DFT results

According to DFT-PBEsol, Sr2RuGa (R3m) has a V/N of 31.7 Å3/atom.
At the OFR2 level, monoclinic tungsten diarsenide (WAs2) (No. 12) (+2% axial strain in the [010] direction) shows a V/N of 17.1 Å3/atom.
At the mBEEF level, cubic tetracobalt nitride (Co4N) (No. 221) shows a V/N of 10.2 Å3/atom.
According to DFT-HSE06, sulvanite Cu3NbS4 (P-43m) has a computed smallest direct gap of 3.135 eV.
According to DFT-HSE06, tetragonal ZrSnS4 (No. 82) has a computed band gap Eg of 2.41 eV.
At the DFT (LDA) level, cubic CaSc3N (No. 221) shows an E_form of -0.64 eV/atom.
According to DFT-PBEsol, ZrIrNiSi2 (I-4m2) has a bulk modulus of 205 GPa.
According to r²SCAN+D3(BJ), monoclinic Zr2SSe2Te (No. 6) (+0.8% axial strain in the [001] direction) has a V/N of 26.8 Å3/atom.
According to DFT-PBEsol, AuPbTeF (P4/nmm) (at 6 GPa) has a lowest zone-centre optic mode frequency (negative when imaginary) of 17.82 cm-1.
At the mBEEF level, trigonal RbK2Br3 (No. 164) (in the RbK2I3 lattice) shows a computed smallest direct gap of 4.582 eV.
At the PET-OMat-S (machine-learned potential) level, tetragonal LaCoGe3 (No. 107) shows a V/N of 18.9 Å3/atom. When it is measured, the volume is 18.67 Å³/atom (diffraction).
According to MACE-MPA-0 (machine-learned potential), trigonal SrLuZn2Si2 (No. 164) (remark: without LO-TO splitting) has an ω_max(Γ) of 298 cm-1.
According to r²SCAN+D3(BJ), antiperovskite Ca3SnO (No. 221) (+2.25% biaxial (110) strain at constant perpendicular cell length) (remark: doubtful: the gap is so narrow that the bands may be crossed or inverted) has a computed smallest direct gap of 0.116 eV.
At the PET-OMat-S (machine-learned potential) level, orthorhombic Zr2AlSiGe (No. 44) shows a bulk modulus of 119 GPa.
At the AM05 level, rhombohedral MgCd4Se3Te2 (No. 160) shows a V/N of 30.8 Å3/atom.
At the DFT (LDA) level, trigonal InSnSb (No. 156) shows a bulk modulus of 47 GPa.
At the PBE0 level, AuPbAs (R3m) shows a computed band gap Eg of 0.86 eV.
At the r²SCAN-L level, cubic PdSnTe (No. 216) shows an E_form of -0.27 eV/atom.
At the DFT-r2SCAN level, orthorhombic NbB4 (No. 71) shows a V/N of 9.1 Å3/atom.
At the DFT-PBEsol level, tetragonal V2Al (No. 139) shows a DOS within ~0.2 eV of EF of 0.903 states/eV per atom, a Fermi velocity averaged over the Fermi surface of 2.866 10⁵ m/s, a G_Hill of 97.30 GPa, a VRH-averaged elastic modulus E of 242.6 GPa, an elastic modulus C11 of 253.4 GPa and an elastic modulus C12 of 139.3 GPa.
According to DFT (LDA), AgAl (Pmma) has a DOS within ~0.4 eV of EF of 0.209 states/eV per atom.
According to DFT-PBEsol, monoclinic ordered Hf0.75Zr0.25Se2 (No. 10) (remark: doubtful: it relaxed to a cell whose proportions differ from the given one's by over 8%) has a V/N of 25.4 Å3/atom.
At the GFN1-xTB (tight binding) level, Ag9Au (P4/mmm) shows a lowest zone-centre optic mode frequency (negative when imaginary) of 25.59 cm-1.
At the DFT-HSE06 level, Nb2Pd (Fmmm) (-1% biaxial strain in the (100) plane) shows a computed band gap Eg of 0.00 eV.